DFT results

[HSE] rhombohedral TlBr in R3m: theoretical least direct gap = 3.42 eV; vs expt.: TlBr (CsCl structure, Pm-3m): smallest direct gap = 3.02 eV (4.2 K, X6+ to X6-)
[r²SCAN] orthorhombic SrPbO₃: theoretical least direct gap = 1.00 eV; vs expt.: band gap = 1.76 eV (optical)
[r²SCAN] tetragonal LaRh₂Sn₂ in P4/nmm: volume = 21.8 Å³/atom
[r²SCAN] orthorhombic BaMnCuAs₂ in Cccm: volume = 22.1 Å³/atom
[r2SCAN+U fit to orders, Monte Carlo] CoMnFe4O8 in F-43m, transition: Curie: Curie temperature by the fit to orders = 435 K
[r²SCAN] orthorhombic AgSeO₃ in Pnma, bands: r2scan: width W of the frontier d bands = 0.56 eV, strongest hopping in the frontier d bands = 0.024 eV, dimensions in which the strong hoppings join the ions = 3, spread of the frontier d orbitals' levels = 0.00 eV
[r2SCAN+rVV10] monoclinic CrCl₃ in C2/m (remark: the magnetic order is undecided): largest atomic moment = 2.70 μB, magnetisation = 0.39 T, lead of parallel spins over the best other order = 0.0 meV per magnetic atom; vs expt.: CrCl3 (R-3): ordered moment = 2.86 μB (for Cr, at 5.5 K, by neutron diffraction, on a single crystal); CrCl3 (phase not stated): saturation magnetisation = 0.388 T
[GGA-PBE] KLi2Bi in Pmmn: formation energy = -0.50 eV/atom
[r²SCAN] orthorhombic LaNi₂Al₃ in Cmcm: formation energy = -0.66 eV/atom
[r2SCAN+U] orthorhombic Sr₂AgFeO₅ in Ima2: volume = 14.5 Å³/atom
[r2SCAN+rVV10] rhombohedral KPF₆ in R3̄: formation energy = -3.07 eV/atom; vs expt.: KPF6 (phase not stated): formation enthalpy = -2350.6 kJ/mol, or -3.0453 eV/atom
[r²SCAN] GeSi2O6 in P4/mmm: volume = 24.6 Å³/atom